Q: What does DFT (LDA) give for B2 VRu?
A: The elastic constant C44 is 110.5 GPa.

Task: estimate the PET-OMAD-S+D3(BJ) (machine-learned potential) result for ordered Sn₀.₅Si₀.₅C [P3m1, No. 156] (38% unlike-species pairs, P3m1 ordering).
Answer: elastic constant C44 87.38 GPa, highest zone-centre vibration of the computed cell 869.4 cm⁻¹ and energy relative to the P3m1 order with 25% unlike pairs -3.130 meV/atom

Q: What does SevenNet-0 (machine-learned potential) give for PbFeCO2 [P4/mmm]?
A: The elastic constant C44 is 42.30 GPa.

Task: estimate the PET-OMat-S (machine-learned potential) result for Ti₂CoCuSn₂ [P3m1, No. 156].
Answer: elastic constant C44 59.27 GPa, Poisson's ratio (Hill average) 0.319, longitudinal speed of sound in a polycrystal 4.689 km/s, transverse speed of sound in a polycrystal 2.417 km/s and elastic Debye temperature 312.6 K

Task: estimate the DFT-PBE result for MgZrAgTl [F-43m].
Answer: elastic constant C44 39.53 GPa, Poisson's ratio (Hill average) 0.336, longitudinal speed of sound in a polycrystal 3.715 km/s, transverse speed of sound in a polycrystal 1.846 km/s and elastic Debye temperature 222.9 K

Task: estimate the PET-MAD-S 1.6 (machine-learned potential) result for PbSnC₂ [P3m1, No. 156].
Answer: elastic constant C44 61.23 GPa, Poisson's ratio (Hill average) 0.191, longitudinal speed of sound in a polycrystal 4.738 km/s, transverse speed of sound in a polycrystal 2.929 km/s and elastic Debye temperature 372.1 K

Q: What does SevenNet-0 (machine-learned potential) give for LaSH [P4/nmm, No. 129]?
A: The elastic constant C44 is 35.61 GPa, the Poisson's ratio (Hill average) is 0.312, the longitudinal speed of sound in a polycrystal is 4.979 km/s, the transverse speed of sound in a polycrystal is 2.604 km/s and the elastic Debye temperature is 328.8 K.

Task: estimate the EAM (force field) result for Pd₂Ni₃ [R3̄m, No. 166].
Answer: elastic constant C44 45.51 GPa

Task: estimate the EAM (force field) result for Ni₂Pd [P3̄m1, No. 164].
Answer: elastic constant C44 47.13 GPa, Poisson's ratio (Hill average) 0.336, longitudinal speed of sound in a polycrystal 4.662 km/s, transverse speed of sound in a polycrystal 2.319 km/s and elastic Debye temperature 334.1 K

Task: estimate the PET-MAD-S 1.6 (machine-learned potential) result for Hg₃SSeTe [P3m1, No. 156].
Answer: elastic constant C44 10.72 GPa, Poisson's ratio (Hill average) 0.365, longitudinal speed of sound in a polycrystal 2.834 km/s, transverse speed of sound in a polycrystal 1.305 km/s and elastic Debye temperature 140.3 K

Q: What does PET-OMat-S (machine-learned potential) give for Ru₂IrNiAl₄ [R3̄m, No. 166]?
A: The elastic constant C44 is 110.2 GPa, the Poisson's ratio (Hill average) is 0.253, the longitudinal speed of sound in a polycrystal is 6.289 km/s, the transverse speed of sound in a polycrystal is 3.619 km/s and the elastic Debye temperature is 506.5 K.

Q: What does PET-OMat-S (machine-learned potential) give for Sc₂CoFeO₆ [R3, No. 146]?
A: The elastic constant C44 is 89.79 GPa.

Q: What does MACE-MPA-0+D3(BJ) (machine-learned potential) give for In3GaAs2Sb2 [P-4m2]?
A: The elastic constant C44 is 30.91 GPa, the Poisson's ratio (Hill average) is 0.328, the Vickers hardness (empirical estimate) is 3.081 GPa, the longitudinal speed of sound in a polycrystal is 3.788 km/s, the transverse speed of sound in a polycrystal is 1.917 km/s and the elastic Debye temperature is 205.5 K.

Q: What does PET-OMat-S (machine-learned potential) give for MnFeCo₃Pd₃ [P4mm, No. 99]?
A: The elastic constant C44 is 95.27 GPa.

Q: What does PET-MAD-S 1.6 (machine-learned potential) give for ordered In₀.₇₅Ga₁.₂₅NAs [P3m1, No. 156]?
A: The elastic constant C44 is 36.02 GPa.

Q: What does DFT-r2SCAN give for L12 ScPd₃?
A: The elastic constant C44 is 88.83 GPa, the Poisson's ratio (Hill average) is 0.322, the longitudinal speed of sound in a polycrystal is 5.083 km/s, the transverse speed of sound in a polycrystal is 2.607 km/s and the elastic Debye temperature is 346.7 K.

Q: What does PET-MAD-S 1.6 (machine-learned potential) give for Tl₂CdTiTe₄ [I4̄2m, No. 121]?
A: The elastic constant C44 is 10.73 GPa, the Poisson's ratio (Hill average) is 0.288, the longitudinal speed of sound in a polycrystal is 2.347 km/s, the transverse speed of sound in a polycrystal is 1.280 km/s and the elastic Debye temperature is 132.8 K.

Q: What does DFT-PBEsol give for Pb₂TiSnO₆ [Fm3̄m, No. 225]?
A: The elastic constant C44 is 68.23 GPa.

Q: What does DFT-PBEsol give for NiO [R3̄m, No. 166]?
A: The elastic constant C44 is 104.5 GPa, the largest spin moment on one atom is 1.264 μB, the Poisson's ratio (Hill average) is 0.345, the longitudinal speed of sound in a polycrystal is 6.788 km/s, the transverse speed of sound in a polycrystal is 3.301 km/s and the elastic Debye temperature is 536.0 K.
In experiments on NiO (R-3m), the ordered moment is 2 μB (rhombohedral, for Ni, neutron diffraction), the Poisson's ratio is 0.28 (single crystal, 298 K, Voigt-Reuss-Hill average of measured pseudocubic elastic constants), the longitudinal speed of sound is 6.58 km/s (trigonal, single crystal, 296 K, Hill average from single-crystal constants, ultrasonic pulse), the transverse speed of sound is 3.651 km/s (trigonal, single crystal, 296 K, Hill average from single-crystal constants, ultrasonic pulse) and the Debye temperature is 571.8 K (trigonal, single crystal, 300 K, from elastic constants, ultrasonic pulse).

Q: What does DFT-PBE give for In2PAs [I-42d] (remark: doubtful)?
A: The elastic constant C44 is 34.32 GPa, the Poisson's ratio (Hill average) is 0.289, the Vickers hardness (empirical estimate) is 3.971 GPa, the longitudinal speed of sound in a polycrystal is 4.220 km/s, the transverse speed of sound in a polycrystal is 2.298 km/s and the elastic Debye temperature is 251.4 K.

Task: estimate the MACE-MPA-0 (machine-learned potential) result for IrAl₂ [P4/mmm, No. 123].
Answer: elastic constant C44 63.10 GPa

Task: estimate the PBE+D3(BJ) result for Au [Fm3̄m, No. 225].
Answer: elastic constant C44 37.76 GPa, Poisson's ratio (Hill average) 0.427, longitudinal speed of sound in a polycrystal 3.229 km/s, transverse speed of sound in a polycrystal 1.153 km/s and elastic Debye temperature 151.1 K
In experiments on it, the C44 is 42 GPa (cubic, single crystal, 296.5 K), the Poisson's ratio is 0.44 (fcc), the longitudinal speed of sound is 3.24 km/s (approximate), the transverse speed of sound is 1.2 km/s (approximate) and the Debye temperature is 175 K (resistivity, electrical conductivity).

Task: estimate the MACE-MPA-0 (machine-learned potential) result for ordered Ta₀.₂₅Nb₀.₇₅N [P6̄m2, No. 187].
Answer: elastic constant C44 169.7 GPa

Q: What does MACE-MPA-0 (machine-learned potential) give for HfCo3P2 [P6/mmm]?
A: The elastic constant C44 is 89.08 GPa, the Poisson's ratio (Hill average) is 0.304, the longitudinal speed of sound in a polycrystal is 6.140 km/s, the transverse speed of sound in a polycrystal is 3.258 km/s and the elastic Debye temperature is 475.7 K.